Simulation summary

| compound | space group | case | functional | remark | cell volume per atom [Å³/atom] | experiment |
|---|---|---|---|---|---|---|
| CoSnSi | F-43m | - | N12 | - | 15.6 | - |
| Ta2O5 | Cmmm | - | LDA | - | 13.5 | Ta2O5 (Pmmm): volume 12.73 Å³/atom (diffraction) |
| Nb3B4 | Immm | - | r2SCAN+rVV10+SOC | - | 10.4 | volume 10.97 Å³/atom (diffraction) |
| Heusler MnCo2Ti | Fm-3m | - | PET-OMat-S (machine-learned potential) | - | 12.5 | - |
| C2BiO3 | C2/m | -0.8% biaxial strain in the (100) plane | rVV10 | - | 14.0 | - |
| V2AuC | R3m | - | PET-OMAD-S (machine-learned potential) | - | 12.1 | - |
| BSi2As | I-42d | at 3 GPa | PET-OMAD-S (machine-learned potential) | - | 15.7 | - |
| SnAgIn | P4/nmm | - | PBEsol | - | 22.3 | - |
| eta-Ti3N2 | R-3m | at 10 GPa | LDA | - | 10.3 | - |
| GaAlB2N4 | Amm2 | - | r2SCAN | - | 8.2 | - |
| NbVN2 | P-6 | - | PET-MAD-S 1.6 (machine-learned potential) | - | 9.8 | - |
| YNi3Al4 | Im-3m | - | PET-OMAD-S (machine-learned potential) | - | 14.8 | - |
| Pb4HgSe2Te3 | R3m | - | rev-vdW-DF2 | - | 31.1 | - |
| Cr3PtN | Pm-3m | - | revTPSS | not the ground state; doubtful | 11.0 | - |
| Ag3VS3Se | R3m | - | HSE06 | - | 28.4 | - |
| Ag2CrInO4 | C2/m | - | PET-OMat-S (machine-learned potential) | not the ground state | 14.0 | - |
| MnZnO2 | P-4m2 | - | r2SCAN+rVV10 | - | 12.4 | - |
| CdZnTe2 | Cm | - | r2SCAN | - | 31.7 | - |
| YInS2 | R3m | - | r2SCAN | - | 26.0 | - |
| PtNi2Pb | I-4m2 | - | HSE06 | - | 14.6 | - |
| PtPdSe4 | P21/c | +1.5% biaxial strain in the (001) plane | r2SCAN+rVV10 | - | 22.6 | - |
| Ba3SrTaNbO9 | P3m1 | - | SevenNet-0 (machine-learned potential) | - | 16.3 | - |
| ZnNi2Ga | P4/mmm | - | PBEsol | - | 11.7 | - |
| TiRh5 | Cmmm | -1% uniaxial strain along [001] | PET-MAD-S 1.6 (machine-learned potential) | - | 13.9 | - |